Within MACE-MPA-0 (machine-learned potential), the Pt-Au compound Pt3Au2 (R-3m) ([11-20], [0001] shear strain component = +3%) (remark: without LO-TO splitting) is found to have a highest phonon wavenumber at q = 0 (without LO–TO splitting) of 152 cm-1.
the V-Nb-Mo compound VNb2Mo5 (I4/mmm) was studied in PBEsol (remark: without LO-TO splitting), where its highest phonon wavenumber at q = 0 (without LO–TO splitting) equals 278 cm-1.
the indium gallium nitride InGa5N6 (P3m1) was studied in MACE-MPA-0+D3(BJ) (machine-learned potential) (remark: without LO-TO splitting), where its highest phonon wavenumber at q = 0 (without LO–TO splitting) equals 699 cm-1.
the barium iron rhodium phosphide BaFeRhP2 (I-4m2) was studied in MACE-MPA-0 (machine-learned potential) (remark: without LO-TO splitting), where its highest phonon wavenumber at q = 0 (without LO–TO splitting) equals 327 cm-1.
CsAlF4 (cesium tetrafluoroaluminate) (P4/mmm) was studied in BEEF-vdW (remark: without LO-TO splitting), where its highest phonon wavenumber at q = 0 (without LO–TO splitting) equals 660 cm-1.
Within PBEsol, the barium tin zinc antimonide BaSnZnSb2 (Cmc2_1) (P = 3 GPa) (remark: without LO-TO splitting) is found to have a highest phonon wavenumber at q = 0 (without LO–TO splitting) of 173 cm-1.
zinc-blende cadmium telluride (F-43m) (biaxial ε_∥ = -2%, (110) plane) was studied in PBEsol (remark: without LO-TO splitting), where its highest phonon wavenumber at q = 0 (without LO–TO splitting) equals 147 cm-1. In the lab, unstrained CdTe (F-43m) shows a highest zone-centre phonon of 141 cm⁻¹ (Raman scattering).
Within r²SCAN+D3(BJ), β-gallium(II) sulfide ([11-20] axis strained by +3%, remaining dimensions unchanged) (remark: without LO-TO splitting) is found to have a highest phonon wavenumber at q = 0 (without LO–TO splitting) of 357 cm-1. Experimentally, unstrained GaS (β, P63/mmc) has a highest zone-centre phonon of 360.6 cm⁻¹ (single crystal, 298 K, A1g, highest Raman-active mode, Raman scattering).
Within CHGNet 0.3.0 (machine-learned potential), χ-WCo3 (biaxial ε_∥ = +1.5%, (10-10) plane) (remark: without LO-TO splitting) is found to have a highest phonon wavenumber at q = 0 (without LO–TO splitting) of 189 cm-1.
Within optPBE-vdW, MgCdSTe (P3m1) (+1% [0001] uniaxial strain) (remark: without LO-TO splitting) is found to have a highest phonon wavenumber at q = 0 (without LO–TO splitting) of 331 cm-1.
Within PBEsol, the Fe-Pt-Ni compound FePtNi (I4mm) ((110) biaxial strain, ε_∥ = +2.4%, ε_⊥ = 0) (remark: without LO-TO splitting) is found to have a highest phonon wavenumber at q = 0 (without LO–TO splitting) of 257 cm-1.
Within r²SCAN, GaPbIO6 (P312) (biaxial ε_∥ = +1%, (0001) plane) (remark: without LO-TO splitting) is found to have a highest phonon wavenumber at q = 0 (without LO–TO splitting) of 688 cm-1.
Within PET-OMAD-S (machine-learned potential), C3Si5Ge8 (R3m) (remark: without LO-TO splitting) is found to have a highest phonon wavenumber at q = 0 (without LO–TO splitting) of 636 cm-1.
FrCsAt2 (P4/mmm) (biaxial ε_∥ = +0.8%, (001) plane) was studied in r²SCAN (remark: without LO-TO splitting), where its highest phonon wavenumber at q = 0 (without LO–TO splitting) equals 51 cm-1.
BaNi2Cd (R-3m) was studied in r²SCAN (remark: without LO-TO splitting), where its highest phonon wavenumber at q = 0 (without LO–TO splitting) equals 224 cm-1.
Within PET-MAD-S 1.6 (machine-learned potential), the lead tin telluride Pb5SnTe6 (C2/m) (biaxial ε_∥ = +0.75%, (100) plane) (remark: without LO-TO splitting) is found to have a highest phonon wavenumber at q = 0 (without LO–TO splitting) of 106 cm-1.
Within r²SCAN, the rubidium scandium oxide RbScO2 (P6_3/mmc) (remark: without LO-TO splitting) is found to have a highest phonon wavenumber at q = 0 (without LO–TO splitting) of 600 cm-1.
Within PBEsol, the barium ruthenium cadmium hydride BaRuCdH6 (Cm) (remark: without LO-TO splitting) is found to have a highest phonon wavenumber at q = 0 (without LO–TO splitting) of 1898 cm-1.
Within PBEsol, the Lu-Al compound LuAl (Pm-3m) (-0.8% [001] uniaxial strain) (remark: without LO-TO splitting) is found to have a highest phonon wavenumber at q = 0 (without LO–TO splitting) of 241 cm-1.
Within HSE06, MgCd2HgTe4 (Pm) (at 6 GPa) (remark: without LO-TO splitting) is found to have a highest phonon wavenumber at q = 0 (without LO–TO splitting) of 299 cm-1.
InAl7N5AsP2 (Pm) ([010] axis strained by +2%, remaining dimensions unchanged) was studied in PBEsol (remark: without LO-TO splitting), where its highest phonon wavenumber at q = 0 (without LO–TO splitting) equals 701 cm-1.
Within PBEsol, GeSi9C2 (Pmm2) (+2.4% [100] uniaxial strain) (remark: without LO-TO splitting) is found to have a highest phonon wavenumber at q = 0 (without LO–TO splitting) of 594 cm-1.
Within HSE06, CoSb2-type iridium pernitride (biaxial ε_∥ = +1.2%, (010) plane) (remark: without LO-TO splitting) is found to have a highest phonon wavenumber at q = 0 (without LO–TO splitting) of 939 cm-1.
Within PBEsol+D3, the rubidium cadmium oxide Rb2CdO2 (I4/mmm) (remark: without LO-TO splitting) is found to have a highest phonon wavenumber at q = 0 (without LO–TO splitting) of 634 cm-1.
YAu (Cmcm) was studied in PBEsol (remark: without LO-TO splitting), where its highest phonon wavenumber at q = 0 (without LO–TO splitting) equals 158 cm-1.
the cadmium erbium nitride CdEr3N (Pm-3m) was studied in MACE-MPA-0 (machine-learned potential) (remark: without LO-TO splitting), where its highest phonon wavenumber at q = 0 (without LO–TO splitting) equals 277 cm-1.
Cd3ZnTe3S (Pmm2) (-1% [001] uniaxial strain) was studied in Stillinger-Weber (force field) (remark: without LO-TO splitting), where its highest phonon wavenumber at q = 0 (without LO–TO splitting) equals 389 cm-1.
Within PBEsol, the hafnium tin oxide HfSnO4 (Cmmm) (biaxial ε_∥ = -4.5%, (001) plane) (remark: without LO-TO splitting) is found to have a highest phonon wavenumber at q = 0 (without LO–TO splitting) of 843 cm-1.
Within LDA, the Sc-Zr-Ni compound ScZrNi2 (Fm-3m) (remark: without LO-TO splitting) is found to have a highest phonon wavenumber at q = 0 (without LO–TO splitting) of 244 cm-1.
K2TeS3 (Cc) (on the lattice of Ag2TeS3) was studied in PBEsol (remark: without LO-TO splitting), where its highest phonon wavenumber at q = 0 (without LO–TO splitting) equals 376 cm-1. Measurements on unstrained K2TeS3 (P21/c) find a highest zone-centre phonon of 371 cm⁻¹ (far-infrared spectroscopy).
Within SevenNet-l3i5 (machine-learned potential), NiPtAl2 (P4/mmm) (-0.8% uniaxial strain along [001]) (remark: doubtful: it relaxed to a cell whose proportions differ from the given one's by over 8%; without LO-TO splitting) is found to have a highest phonon wavenumber at q = 0 (without LO–TO splitting) of 335 cm-1.
Within HSE06, the sodium radium phosphide Na4RaP2 (R-3m) (-3% [1-100] uniaxial strain) (remark: without LO-TO splitting) is found to have a highest phonon wavenumber at q = 0 (without LO–TO splitting) of 260 cm-1.